Q: What does DFT-r2SCAN give for Cr7Ru (space group I4/mmm) (remark: doubtful)?
A: The crystallographic density Dx is 7.378 g/cm³, the mean distance to the closest neighbouring atom is 2.564 Å, the cell parameter a is 4.195 Å, the c is 11.90 Å and the mean distance between the Cr site and its first-shell neighbors is 2.640 Å.

Task: estimate the DFT-HSE06 result for hexagonal BiIn2Ni3 (space group No. 191) (P6/mmm ordering, 33% unlike pairs).
Answer: calculated bandgap energy 0.00 eV

Task: estimate the DFT-r2SCAN result for Y2Sc3GaN6 (space group P4mm) (at 5 GPa).
Answer: cell parameter a 3.245 Å, c 13.80 Å, crystallographic density Dx 5.327 g/cm³ and mean distance to the closest neighbouring atom 2.182 Å

Task: estimate the r2SCAN+D3(BJ) result for trigonal W3NbS3Se5 (space group No. 156) (under 1 GPa pressure).
Answer: cell parameter a 3.273 Å, c 25.15 Å, crystallographic density Dx 8.082 g/cm³ and mean distance to the closest neighbouring atom 2.491 Å

Task: estimate the SevenNet-0 (machine-learned potential) result for Zr2NiS4 (space group Cm) (-1.5% uniaxial strain along [010]).
Answer: elastic strain energy 1.186 meV atom⁻¹ and uniaxial stress (+ tensile, − compressive) -1.306 GPa

Measurements on Co2Sc (Fd-3m) find a volume of 13.63 Å³/atom (diffraction).
Task: estimate the optB86b-vdW result for cubic Co2Sc (space group No. 227) (remark: doubtful).
Answer: V/N 13.0 Å3/atom

Task: estimate the HSE06@PBE result for monoclinic ZnSnO2 (space group No. 11) (under 5 GPa pressure).
Answer: calculated bandgap energy 1.19 eV

Task: estimate the DFT-r2SCAN result for LiNaBi2Te4 (space group P2/m).
Answer: V/N 31.5 Å3/atom

Task: estimate the MACE-MPA-0 (machine-learned potential) result for tetragonal InCu6V (space group No. 123) (remark: not the ground state).
Answer: enthalpy of formation 0.12 eV atom⁻¹

Q: What does PET-OMat-S (machine-learned potential) give for Zr3Cu (space group Pm-3m)?
A: The enthalpy of formation is 0.03 eV atom⁻¹.

Task: estimate the PBE0 result for orthorhombic PaRbF6 (space group No. 67) (under 2.5 GPa pressure).
Answer: calculated bandgap energy 7.25 eV

Q: What does PET-OMat-S (machine-learned potential) give for trigonal Zn4Cd2S5Te (space group No. 143) (ε_biax = -3% in the (0001) plane)?
A: The V/N is 22.5 Å3/atom.

Q: What does r2SCAN+rVV10 give for GeSn10C3 (space group R3m)?
A: The calculated bandgap energy is 0.00 eV.

Task: estimate the DFT-PBEsol result for Ba3Sr5Ti8O24 (space group P4/mmm) (-1.5% biaxial strain in the (110) plane).
Answer: calculated Eg (direct) 1.771 eV

Task: estimate the DFT-r2SCAN result for Fe4O5 (space group Cmcm) (remark: not the ground state).
Answer: net magnetic moment μ 2.00 μ_B/atom

As measured, SiC (3C, F-43m) has a smallest direct gap of 6.0 eV (298 K).
Task: estimate the DFT-r2SCAN result for 6H-SiC (space group P63mc) (started as P63mc).
Answer: calculated Eg (direct) 3.543 eV